## CrRuIrGa [R3m], -1% [1-100] uniaxial strain
PBEsol results
volume: 13.2 A^3/atom

## FeRu4In5 [P4/mmm], at a pressure of 5 GPa
PBEsol results
volume: 15.6 A^3/atom

## MgZn2S3 [P-3m1]
PBEsol results
volume: 16.3 A^3/atom

## Ti4NbCo5 [P4/mmm], under biaxial strain of -1.6% in the (100) plane
PBEsol results
volume: 12.6 A^3/atom

## Pd3Cu7 [C2/m], -1.2% [001] uniaxial strain
PBEsol results
volume: 12.3 A^3/atom

## CoIn [Pm-3m]
PBEsol results
volume: 14.5 A^3/atom

## AuAg4CuSn4 [Pm], under biaxial strain of +1% in the (001) plane
PBEsol results
volume: 20.8 A^3/atom

## TiGa2 [Cmmm], -1.2% [010] uniaxial strain
PBEsol results
volume: 15.1 A^3/atom

## C4H8CuN2O4 [P2_1/c], at a pressure of 2 GPa
PET-OMat-S+D3(BJ) (machine-learned potential) results
volume: 7.7 A^3/atom
measured: C4H8CuN2O4 (P21/c) at ambient pressure: volume 8.43 Å³/atom (298 K, diffraction)

## ordered SrZn2Ge0.5Si1.5 [P-4m2], under biaxial strain of +2% in the (001) plane
OFR2 results
volume: 19.5 A^3/atom

## Ca2Ti2O5 [P4/mmm]
HSE06 results
volume: 12.0 A^3/atom

## ordered MnSn0.5Ge0.5 [I4mm], under biaxial strain of +3% in the (001) plane
HSE06 results
volume: 15.3 A^3/atom